DFT results

crystal & space group & case & method & remark & result & experiment \\
\hline
Ga$_2$NAs & P3m1 & biaxial ε$_∥$ = -2.4%, (0001) plane & DFT-PBE & - & electronic density of states near the Fermi level (within about 0.2 eV) 0.147 states/eV per atom & - \\
InAl3O6 & R3 & - & DFT-HSE06 & - & calculated bandgap energy 5.46 eV & - \\
antimony & - & freestanding sheet & vdW-DF-cx & - & in-plane ⟨Y$_{2D}$⟩ 34.04 N/m & - \\
1T-titanium diselenide & P$\bar{3}$m1 & under biaxial strain of +2% in the (0001) plane, other dimensions fixed & DFT (LDA) & - & ⟨v$_F$⟩ 3.942 10⁵ m/s; strain energy 6.075 meV atom⁻¹; mean in-plane stress σ$_∥$ (positive = tensile) 2.919 GPa & - \\
Al3GaP4 & P-43m & -0.8% biaxial strain in the (111) plane & DFT-PBEsol & - & calculated bandgap energy 1.45 eV & - \\
Fe$_2$Co$_3$Ag$_3$ intermetallic & P4mm & - & SevenNet-0 (machine-learned potential) & - & lowest Γ-point phonon frequency excluding acoustic modes (imaginary reported as negative) -31.72 cm-1 & - \\
RbSn2AsBr2 & P-6m2 & lattice fixed to that of RbPb2AsBr2 & DFT-r2SCAN & - & K$_0$ 25 GPa & - \\
Pb2SeTe & P3m1 & - & vdW-DF-C09 & - & lowest Γ-point phonon frequency excluding acoustic modes (imaginary reported as negative) 19.27 cm-1 & - \\
yttrium scandium gallium oxide (YScGa$_2$O$_6$) & P$\bar{3}$m1 & - & SevenNet-0 (machine-learned potential) & - & G$_{VRH}$ 70.34 GPa; Hill-averaged Young's modulus 185.0 GPa; single-crystal elastic constant C11 244.1 GPa; single-crystal elastic constant C12 125.5 GPa; single-crystal elastic constant C13 133.0 GPa; single-crystal elastic constant C33 232.2 GPa & - \\
LiAuF6 & R-3 & - & DFT-PBEsol & - & cell parameter along the c axis 13.65 angstrom; ρ 5.211 g/cm³; mean nearest-neighbour distance 1.928 angstrom; min. F–1NN distance 1.911 angstrom; maximum first-shell bond length around fluorine 2.044 angstrom & a = 4.995, c = 13.704 Å \\
GdCoNi4 & Cmmm & +1% uniaxial strain along [100] & WC & - & electronic density of states near the Fermi level (within about 0.2 eV) 1.196 states/eV per atom; spin polarization near the Fermi level -51.95 %; highest spin moment of any atom 6.853 μB & - \\
TbCo2Ni3 & Cmmm & (100) in-plane biaxial strain of -1% & DFT-PBEsol & - & electronic density of states near the Fermi level (within about 0.2 eV) 1.773 states/eV per atom; spin polarization near the Fermi level -69.28 %; highest spin moment of any atom 5.779 μB; strain energy 2.150 meV atom⁻¹; mean in-plane stress σ$_∥$ (positive = tensile) -2.823 GPa & - \\
Zr3Mo2Si3 & P63/mcm & - & DFT-PBE & - & E$_{form}$ -0.72 eV per atom & - \\
Fe$_2$Pt$_3$Ni$_3$ intermetallic & P$\bar{4}$m2 & - & DFT-PBEsol & - & electronic density of states near the Fermi level (within about 0.2 eV) 0.847 states/eV per atom; spin polarization near the Fermi level -56.34 %; highest spin moment of any atom 3.052 μB & - \\
ordered ZnTe$_{0.25}$S$_{0.25}$Se$_{0.5}$ & P3m1 & - & DFT (LDA) & - & average electron effective mass 0.11 m_e & - \\
HfSSe & P2/m & +0.5% uniaxial strain along [001] & HSE06@PBE & - & calculated bandgap energy 1.19 eV & - \\
MgLa6Ga & P4/mmm & - & DFT-PBEsol & - & cell volume per atom 29.9 Å³/atom & - \\
HfSnSe4 & P-3m1 & +0.8% biaxial strain in the (0001) plane & HSE06@PBE & - & calculated bandgap energy 0.95 eV & - \\
clinoenstatite-type magnesium metagermanate & - & - & SevenNet-0 (machine-learned potential) & - & cell volume per atom 11.3 Å³/atom & volume 10.88 Å³/atom (293 K, diffraction) \\
V$_3$WSi$_2$Ge$_2$ & Pm & - & DFT-r2SCAN & - & cell volume per atom 14.1 Å³/atom & - \\
cobalt palladium germanide (CoPdGe) & P3m1 & - & MACE-MPA-0 (machine-learned potential) & without LO-TO splitting & highest Γ-point phonon frequency 212 cm-1 & - \\
hcp aluminum & - & - & EAM (force field) & - & single-crystal elastic constant C44 13.43 GPa; Poisson's ratio (Hill) 0.359; longitudinal acoustic velocity (polycrystalline average) 6.233 km s⁻¹; aggregate shear-wave velocity V$_S$ 2.922 km s⁻¹; Debye temperature from elastic wave velocities 380.4 K & Al (Fm-3m): longitudinal speed of sound 6300 m/s (293 K), transverse speed of sound 3.1 km/s (torsion wave in bar); Al (cubic, Fm-3m): Debye temperature 420 K; Al (fcc, Fm-3m): Poisson's ratio 0.33 \\
Ge2C3 & R3m & on the lattice of Si2C3 & DFT-r2SCAN & - & calculated bandgap energy 0.00 eV & - \\
ZrNbC2 & R-3m & - & DFT-PBE & - & cell volume per atom 12.1 Å³/atom & - \\